DFT results

- rhombohedral Sc$_{4}$RhZnGa$_{2}$ [R$\bar{3}$m], neutral Ga-on-Rh antisite defect, 32-atom supercell, referenced to the pure elements: r²SCAN+SOC E$_{form}$ 0.65 eV
- tetragonal Mg$_{14}$GaSn [P4/mmm], neutral Mg vacancy (site 1 of 5), supercell of 32 atoms: r2SCAN DOS near E$_{F}$ (about ±0.4 eV) 0.366 states/eV per atom
- orthorhombic platinum silicide [Pnma], Mg at the Si position, 1 in every 16 substituted: r²SCAN+SOC (remark: doubtful: it includes the strain energy of another functional's geometry) substitution energy -0.95 eV
- (110) tetragonal Sc$_{5}$Rh$_{4}$Sn surface [P4/mmm], 8.9 Å thick: N12 (remark: doubtful: it includes the strain energy of another functional's geometry) surface energy γ 1.61 J m-2
- orthorhombic Ca$_{2}$PdPtAu$_{2}$Al$_{4}$ [Amm2]: PBEsol polycrystalline longitudinal sound velocity 4.021 km/s, polycrystalline transverse sound velocity 1.733 km/s, θ$_{D}$ from elastic constants 217.4 K
- Pt7Ga2Sn [I4/mmm], (100) surface, 8.1 Å film: r2SCAN work function φ 4.98 eV
- trigonal manganese(II) fluorosulfate [P$\bar{3}$], neutral Cu interstitial, supercell of 33 atoms: rVV10 total spin moment per cell 14 μB, largest atomic spin magnetic moment 4.256 μB
- monoclinic magnesium molybdate [C2/c], S at the O position (2-fold site), 1 in every 24 substituted: r2SCAN calculated maximum bandgap in the neighbourhood of the Fermi energy 2.640 eV, calculated E$_{LUMO}$ − E$_{HOMO}$ 2.640 eV [experiment: undoped MgMoO4 (C2/m): band gap 4.97 eV (single crystal, optical absorption edge)]
- (11$\bar{2}$0) trigonal ordered K$_{0.5}$Na$_{0.5}$CdSb surface [P$\bar{3}$m1], 7.2 Å thick: HSE06 mean distance to the closest neighbouring atom 3.013 Å, extent of the slab's atomic coordinates along the surface normal 5.262 Å, shortest interatomic contact 2.816 Å
- cubic CsKSiH$_{6}$ [F$\bar{4}$3m]: PBEsol+D3(BJ) hole eff. mass (directional harmonic avg.) 1.512 mₑ
- LaIr3Ni2 [P6/mmm], Fe substituting for Ni, 1 in 12: PBEsol substitution energy 0.43 eV
- (001) orthorhombic TiTaMo$_{2}$ surface [Cmcm], 4.5 Å thick: r2SCAN work function φ 4.60 eV
- tetragonal TiTa$_{2}$NbC$_{4}$ [P4mm]: PBEsol ΔE$_{f}$ -0.76 eV per atom
- monoclinic CdMn$_{2}$Br$_{6}$ [C2/m]: LDA calculated E$_{gap}$ 1.62 eV
- rhombohedral SnSb$_{2}$Te$_{4}$ [R$\bar{3}$m], Cu at the Sn position, 1 in every 4 substituted: r²SCAN+rVV10+SOC (remark: doubtful: it includes the strain energy of another functional's geometry) substitution energy 0.95 eV
- monoclinic Mg$_{3}$ZnAl [C2/m]: HSE06 DOS near E$_{F}$ (about ±0.2 eV) 0.279 states/eV per atom
- Hf5Nb3In4 [Cm]: MACE-MPA-0 (machine-learned potential) (remark: doubtful: it relaxed to a cell whose proportions differ from the given one's by over 8%) cell volume per atom 20.8 Å^3/atom
- trigonal Au$_{3}$Ag$_{7}$Sn [P3m1], neutral O interstitial, supercell of 33 atoms: r2SCAN DOS near E$_{F}$ (about ±0.4 eV) 0.272 states/eV per atom
- tetragonal FePd$_{9}$Sn$_{2}$ [P4/mmm], neutral Fe-on-Sn antisite defect, supercell of 24 atoms: PBEsol DOS near E$_{F}$ (about ±0.4 eV) 0.785 states/eV per atom, spin polarization around the Fermi energy -24.44 %, total spin moment per cell 13.4 μB, largest atomic spin magnetic moment 3.421 μB
- cubic ordered Mg$_{2}$Si$_{0.25}$Ge$_{0.75}$ [Pm$\bar{3}$m], neutral Ge self-interstitial, 24-atom supercell, referenced to the pure elements: r2SCAN E$_{form}$ 2.26 eV
- tetragonal RuRhNi$_{2}$Al$_{4}$ [P4/mmm], Ag at the Ru position, 1 in every 4 substituted: r2SCAN unit-cell parameter a 4.147 Å, c-axis length 5.918 Å, ⟨d$_{NN}$⟩ (dopant site, 8-fold coordination) 2.605 Å, volumetric strain based on volume per atom 1.394 %
- Ta3W2Ru [P4/mmm], (110) surface, 4.5 Å film: r²SCAN+SOC work function φ 4.55 eV
- Cd2Zn2SSe3 [P3m1]: HSE06 calculated maximum bandgap in the neighbourhood of the Fermi energy 1.903 eV, calculated E$_{LUMO}$ − E$_{HOMO}$ 1.903 eV
- (110) L21 ScNi$_{2}$Ga surface, 6.3 Å thick: BEEF-vdW DOS near E$_{F}$ (about ±0.2 eV) 0.722 states/eV per atom